Simulation summary

At the PBE level, Co2Al5 (space group P63/mmc) shows a net magnetization of 0.00 μ_B/atom. At the BEEF-vdW level, zircon-type ytterbium vanadate shows a net magnetization of 0.17 μ_B/atom. At the r2SCAN level, europium titanium oxide (EuTiO3) (space group Pm-3m) (remark: in its own antiferromagnetic order) shows a net magnetization of 0.00 μ_B/atom. When EuTiO3 (perovskite, slightly tetragonal at low temperature, I4/mcm) is measured, the saturation moment per atom is 1.346 μB (powder, SQUID magnetometry). According to RPBE, marcasite-type iron diselenide (space group Pnnm) has a net magnetization of 0.00 μ_B/atom. According to vdW-DF-cx, orthorhombic europium trifluoride has a net magnetization of 1.50 μ_B/atom. According to optB86b-vdW, caesium-I has a net magnetization of 0.00 μ_B/atom. According to revTPSS, MgCu2-type CePt2 has a net magnetization of 0.27 μ_B/atom. According to MS2, Mo5Ge3 (space group P63/mcm) has a net magnetization of 0.00 μ_B/atom. At the PBE+D3 level, Mn3Ta2O8 (space group I41/a) (remark: D3 may have made this false; in its own antiferromagnetic order) shows a net magnetization of 0.00 μ_B/atom. At the r2SCAN+D3 level, hcp dysprosium (remark: 4f moments left out) shows a net magnetization of 0.59 μ_B/atom. Experiment gives Dy (P63/mmc) a saturation moment per atom of 10.33 μB. According to HSEsol, rhodochrosite (manganese(II) carbonate) (space group R-3c) (remark: in its own antiferromagnetic order) has a net magnetization of 0.00 μ_B/atom. At the r2SCAN+D3 level, 1T-titanium(IV) telluride (space group P-3m1) shows a net magnetization of 0.00 μ_B/atom. According to optB86b-vdW, CoGa3 (space group P42/mnm) has a net magnetization of 0.00 μ_B/atom. According to SCAN, NaOsO3 (space group Pnma) (remark: in its own antiferromagnetic order) has a net magnetization of 0.00 μ_B/atom. At the optB86b-vdW level, hexagonal close-packed lutecium shows a net magnetization of 0.00 μ_B/atom. According to r2SCANh, Heusler Co2FeGa has a net magnetization of 1.34 μ_B/atom. Experiment gives it a saturation moment per atom of 1.29 μB.